Calculated properties

[GGA-PBE] K2Mn2FeS4 in C222: computed minimum direct band gap = 0.68 eV
[r²SCAN+rVV10] Br1 F2 in P1: magnetic moment per atom = 0.00 μB per atom
[r²SCAN] C4 N4 Os1 Pb2 in I4/mmm: volume = 22.4 Å³/atom
[r²SCAN] Cs1 I3 V1 in P6_3/mmc: magnetic moment per atom = 0.00 μB per atom
[PBEsol, Reuss's bound at 300 K] La3 Lu4 O12 Y1 in Pm: PBEsol-calculated K_Reuss at 300 K = 147 GPa
[r²SCAN+rVV10] Be2 C1 N3 Rb1 in Cmcm: volume = 14.2 Å³/atom
[GGA-PBE] PdO2 (palladium(IV) oxide) in Pnma: computed band-gap energy = 0.38 eV
[r²SCAN+U] Mn1 O16 Te1 Ti6 in Cmm2: enthalpy of formation = -2.84 eV/atom
[HSE] ordered In0.5Al0.5BO3 in R-3: computed minimum direct band gap = 6.06 eV
[r²SCAN] F2 Hg3 S2 in I2_13: computed band-gap energy = 2.42 eV
[r²SCAN] B6 Mn1 Nb2 in P6/mmm: bulk modulus = 232 GPa
[r²SCAN] Ba2CaPuO6 in P21/c: crystal density = 6.75 g/cc, ΔE vs. competing phases = -45 meV atom⁻¹, cohesion energy = 5.77 eV/atom
[r²SCAN+U] AgNiO2 (silver nickel oxide) in P2_1/c: volume = 11.4 Å³/atom; vs experiment: AgNiO2 (R-3m): volume 11.45 Å³/atom (diffraction)
[r²SCAN] Cu4 F12 Rb3 in I4mm (remark: the magnetic order is undecided): maximum atomic magnetic moment μ_max = 1.06 Bohr magnetons, magnetisation μ0M = 0.22 T, magnitude of the spin polarisation of the Fermi-level density of states = 100 %, E(lowest non-FM order) − E(FM) = 0.0 meV per magnetic atom
[GGA-PBE] cristobalite-type boron arsenate: volume = 12.0 Å³/atom; vs experiment: volume 11.26 Å³/atom (diffraction)
[HSE] Rb2PtO2 in Immm: enthalpy of formation = -1.00 eV/atom
[r²SCAN] Dy2O3 (dysprosium sesquioxide) in R-3: volume = 15.4 Å³/atom; vs experiment: Dy2O3 (Ia-3): volume 15.01 Å³/atom (diffraction)
[r²SCAN] normal spinel magnesium orthostannate: magnetic moment per atom = 0.00 μB per atom
[r²SCAN+U] Ni1 O6 Pa2 in P4_2/mnm: maximum atomic magnetic moment μ_max = 1.73 Bohr magnetons, magnetisation μ0M = 0.00 T, E(lowest non-FM order) − E(FM) = -1 meV per magnetic atom
[GW (G0W0@r²SCAN)] Al1 H5 K2 Na1 in Pmm2: computed band-gap energy = 1.61 eV
[r²SCAN] F6 K2 Mg1 Pd1 in P4/mmm: crystal density = 3.78 g/cc, ΔE vs. competing phases = 12 meV atom⁻¹, cohesion energy = 4.11 eV/atom
[r²SCAN+U, Reuss's bound at 300 K] MnSO4 (manganous sulfate) in Cmcm: Reuss bound on the bulk modulus at T = 300 K calculated with r²SCAN+U = 61 GPa
[r²SCAN+rVV10] Ca1 Cs1 H3 O3 in P1: magnetic moment per atom = 0.00 μB per atom
[PBE linear response] La1 Mn1 O1 Sb1 in P4/nmm, transition: Néel: Weiss temperature from linear-response exchange parameters = -2610 K
[HSEsol] CsAlTeS in C2: enthalpy of formation = -1.20 eV/atom
[r²SCAN] SrScCl5 in P21/c: volume = 29.0 Å³/atom
[HSE] As2 Au3 Cs2 Rb1 in R-3m: computed minimum direct band gap = 2.01 eV, computed E_gap with SO coupling = 1.74 eV
[r²SCAN] Li1 Mg3 O5 Sc1 in R3m: volume = 10.0 Å³/atom
[GGA-PBE] K2 Se6 Ti3 in P-31m: magnetic moment per atom = 0.18 μB per atom
[r²SCAN+rVV10] Mn2NiP in P4/nmm: maximum atomic magnetic moment μ_max = 3.41 Bohr magnetons, magnetisation μ0M = 0.41 T, magnitude of the spin polarisation of the Fermi-level density of states = 5 %, E(lowest non-FM order) − E(FM) = -104 meV per magnetic atom
[GGA-PBE] CsFeSbI7 in R3m: magnetic moment per atom = 0.00 μB per atom
[r²SCAN+rVV10] Ca1 H1 Mn1 N1 in P4/nmm: volume = 12.0 Å³/atom